Task: estimate the MS2 result for the (110) surface of CuAlTe2 (I-42d) (10.8 Å film).
Answer: calculated band gap 1.07 eV
Experimentally, bulk CuAlTe2 (I-42d) has a band gap of 2.06 eV.

Q: What does PBE give for Ta2W2Mo (I4mm)?
A: The calculated band gap is 0.00 eV.

Task: estimate the PBE0@PBE result for AlGa5N6 (P31m).
Answer: calculated band gap 4.00 eV

Task: estimate the HSE06@PBE result for trigonal CdSe2Zn (P3m1, no. 156).
Answer: calculated band gap 1.62 eV
When CdSe2Zn (alloy, F-43m) is measured, the band gap is 2.1 eV (experimental value quoted from Adachi's 2009 compilation).

Q: What does PBEsol give for Sc3Al2N5 (C2/m)?
A: The calculated band gap is 0.47 eV.

Task: estimate the HSE06+D3(BJ)-ATM result for the (10-10) surface of Sc2InN3 (P-3m1) (11.1 Å film).
Answer: calculated band gap 0.81 eV

Task: estimate the HSEsol result for trigonal AgCrK3O8Se (P3m1, no. 156).
Answer: calculated band gap 3.78 eV

Q: What does rVV10 give for rhombohedral GeS2Sb2Te2 (R3m, no. 160)?
A: The calculated band gap is 0.61 eV.

Task: estimate the HSE06@PBE result for W3TeS5 (Cm).
Answer: calculated band gap 1.31 eV

Task: estimate the HSEsol result for a trigonal As2B3Sb(11-20) slab (P3m1, no. 156) (3.5 Å film).
Answer: calculated band gap 1.89 eV

Task: estimate the LDA result for a 2D sheet of Cl12CoCr2V.
Answer: calculated band gap 0.00 eV

Task: estimate the HSE06@PBE result for a rhombohedral Cs2FH(11-20) slab (R-3m, no. 166) (6.5 Å film).
Answer: calculated band gap 3.14 eV

Task: estimate the r2SCAN result for a film with its surfaces parallel to the (001) planes of AgLi2Sn2 (about 10 Å thick (on the ordered crystal's own axes)).
Answer: calculated band gap 0.00 eV

Q: What does HSE06 give for rhombohedral AlN4Sc3 (R-3m, no. 166)?
A: The calculated band gap is 1.25 eV.

Task: estimate the HSE06@PBE result for triclinic H4MgO10Se2Zn (P-1, no. 2).
Answer: calculated band gap 5.03 eV

Q: What does rev-vdW-DF2 give for a 2D sheet of trigonal IInPTa (P3m1, no. 156) (1 layer)?
A: The calculated band gap is 0.00 eV.

Task: estimate the LDA result for a 2D sheet of trigonal Ga2SeTe (P3m1, no. 156) (2 layers).
Answer: calculated band gap 0.91 eV
When GaTe0.5Se0.5 (alloy, monoclinic, C2/m) is measured, the band gap is 1.8 eV (nanostructure, photoluminescence).

Q: What does r²SCAN+rVV10 give for a 2D sheet of epsilon-MoO3 (2 layers)?
A: The calculated band gap is 2.25 eV.
As measured, bulk MoO3 (Pnma) has an optical gap of 3.05 eV (approximate).

Q: What does PBEsol give for monoclinic C6NbTa2Ti3 (C2/m, no. 12)?
A: The calculated band gap is 0.00 eV.

Q: What does PBEsol give for a B2 AlFe(110) slab (8.0 Å film)?
A: The calculated band gap is 0.00 eV.
When bulk AlFe (Pm-3m) is measured, the band gap is 0 eV (metallic, no gap).

Task: estimate the PBEsol result for a tetragonal CdGa2PdSr(110) slab (P4/nmm, no. 129) (6.6 Å film).
Answer: calculated band gap 0.00 eV

Task: estimate the PBE+D3(BJ) result for monoclinic Ga2In2SSe3 (Cm, no. 8).
Answer: calculated band gap 0.57 eV

Q: What does PBE give for a monoclinic MgMnS2(010) slab (Cm, no. 8) (5.5 Å film) (remark: not the ground state)?
A: The calculated band gap is 0.29 eV.

Q: What does HSE06 give for MoSTe (P-3m1)?
A: The calculated band gap is 0.44 eV.

Q: What does r²SCAN+D3(BJ) give for wurtzite AlAs?
A: The calculated band gap is 2.12 eV.
Measurements on AlAs (zincblende, F-43m) find a band gap of 2.15 eV (300 K, indirect).

Task: estimate the PBEsol result for Ni8GeSi3 (Pm).
Answer: calculated band gap 0.00 eV

Task: estimate the PBE result for orthorhombic AlCuIn (Fmmm, no. 69).
Answer: calculated band gap 0.00 eV

Q: What does PBE0@PBE give for hexagonal CdTe4Zn3 (P63mc, no. 186)?
A: The calculated band gap is 2.71 eV.

Task: estimate the r²SCAN+rVV10 result for a sheet of 1T-HfSe2 (P-3m1) (1 layer).
Answer: calculated band gap 0.84 eV
When bulk HfSe2 (1T octahedral layered, P-3m1) is measured, the band gap is 1.13 eV.

Task: estimate the rVV10 result for a 2D sheet of orthorhombic GeSeSnTe (Pmc21, no. 26) (3 layers).
Answer: calculated band gap 0.64 eV

Q: What does r²SCAN+rVV10 give for Pb3Si5 (R3m)?
A: The calculated band gap is 0.00 eV.

Task: estimate the HSE06@PBE result for orthorhombic AlAs5Ga4 (Imm2, no. 44).
Answer: calculated band gap 1.40 eV
As measured, Al0.2Ga0.8As (alloy, F-43m) has a band gap of 1.76 eV (film, low temperature, -400 mV bias, photocurrent onset).